Calculated properties

Q: What does PBE+D3 give for cubic AuIn₂ (#225)?
A: The shear modulus (isotropic average) is 19.8 GPa, the isotropic Young's modulus is 53.8 GPa, the isotropic Poisson ratio ν is 0.357, the elastic stiffness constant C11 is 86.0 GPa, the elastic stiffness constant C12 is 50.7 GPa and the elastic stiffness constant C13 is 50.7 GPa.

Task: estimate the vdW-DF-cx result for m-gallium(II) telluride.
Answer: longitudinal sound speed 2.85 km s⁻¹, transverse acoustic velocity 1.67 km s⁻¹ and Debye temperature TD 169 K
In the lab, it shows a Debye temperature of 158 K (monoclinic).

Task: estimate the PBEsol with ACBN0's U's result for marcasite-type osmium diphosphide (r2SCAN-optimized structure).
Answer: theoretical band gap 0.93 eV
As measured, it has a band gap of 1.2 eV (C18).

Task: estimate the r2SCAN0 result for cubic pyrochlore silver antimonate (r2SCAN-optimized structure).
Answer: theoretical Eg^dir 3.23 eV
Measurements on it find a band gap of 2.3 eV (powder, spectroscopic ellipsometry).

Task: estimate the rev-vdW-DF2 result for hcp Ru (P63/mmc).
Answer: elastic stiffness constant C33 668 GPa, elastic stiffness constant C44 193 GPa and elastic stiffness constant C66 200 GPa
In experiments on it, the C33 is 640.5 GPa, the C44 is 181 GPa (hcp, 300 K) and the C66 is 187.5 GPa (hcp, 300 K).

Q: What does HSE06 hybrid DFT give for BaCuB2O5 (C2) (on the r2SCAN+U structure) (remark: on the structure from r²SCAN+U)?
A: The high-frequency relative permittivity is 2.93.

Q: What does G0W0 from r2SCAN give for orthorhombic CsSmGeSe₄ (#19) (using the r2SCAN-rVV10 relaxed structure) (remark: 4f levels left out)?
A: The theoretical Eg^dir is 3.25 eV.
In the lab, CsSmGeSe4 (P212121) shows a band gap of 2.2 eV (orthorhombic).

Q: What does HSE06 hybrid DFT give for Zr5Pb3 (P63/mcm)?
A: The cell parameter a is 8.570 angstrom and the lattice parameter c is 5.849 angstrom.
Experiment gives Zr5Pb3 (P63/mcm) a = 8.53 Å (Mn5Si3 type).

Task: estimate the revPBE+D3 result for 3C-gallium(III) phosphide.
Answer: B0 87 GPa
Experimentally, it has a bulk modulus of 88.7 GPa (zincblende).

Q: What does r2SCAN+rVV10 give for tetragonal LuNi₂B₂C (lutetium nickel borocarbide) (#139)?
A: The elastic stiffness constant C33 is 341 GPa, the elastic stiffness constant C44 is 62.4 GPa and the elastic stiffness constant C66 is 160 GPa.
When it is measured, the C33 is 306.8 GPa (77 K, ultrasonic phase method), the C44 is 59.7 GPa (77 K, ultrasonic phase method) and the C66 is 157.1 GPa (77 K, ultrasonic phase method).

Task: estimate the r2SCAN meta-GGA result for monoclinic Ba₂V₂Te₂O₁₁ (#11).
Answer: formation energy from the elements -2.34 eV per atom

Q: What does DFT (PBE) give for α-samarium (remark: 4f moments left out)?
A: The μ_spin(Sm) is 0.00 μ_B.
As measured, it has an ordered moment of 0.1 μB (rhombohedral, for Sm).